Computed values

According to WC, SrAgBi [I4₁md] has a volume per atom of 30.4 Å³ per atom. As measured, SrAgBi (P63/mmc) has a volume of 29.10 Å³/atom (diffraction). At the PBEsol level, Ba₂TiNbO₆ [Fm3̄m] (at 6 GPa) shows a volume per atom of 12.6 Å³ per atom.